Simulation summary

According to DFT (r2SCAN), CeVO4Cl in C2/m has a volume of 16.6 Å³/atom. At the DFT (r2SCAN) level, RhVO4 (rhodium orthovanadate) in Pnc2 shows a volume of 10.0 Å³/atom. According to r²SCAN+rVV10, Rb2SrPaTe4 in P2/m has a volume of 39.9 Å³/atom. According to r²SCAN+rVV10, MnTe2S6 in C2/m has a volume of 22.9 Å³/atom. At the DFT (r2SCAN) level, Cs(O2)4 in C2/m shows a volume of 16.8 Å³/atom. At the r²SCAN+rVV10 level, Tl3AgNp2S6 in C2/m shows a volume of 25.5 Å³/atom. According to r²SCAN+rVV10, K5CuPoO2 in P4/mmm has a volume of 28.7 Å³/atom. At the DFT (r2SCAN) level, ordered Hf0.75Ti0.25C in Cmmm shows a volume of 11.9 Å³/atom. At the DFT (r2SCAN) level, TiPdPtZn in F-43m shows a volume of 14.8 Å³/atom. According to DFT (r2SCAN), K3Ti(O2)2F3 in Cmcm has a volume of 15.4 Å³/atom. When K3Ti(O2)2F3 (Cmc21) is measured, the volume is 15.31 Å³/atom (diffraction). At the r²SCAN+rVV10 level, Ca5SnCl12 in C2/m shows a volume of 27.7 Å³/atom. At the DFT (r2SCAN) level, NbVNi2 in P4/mmm shows a volume of 12.8 Å³/atom.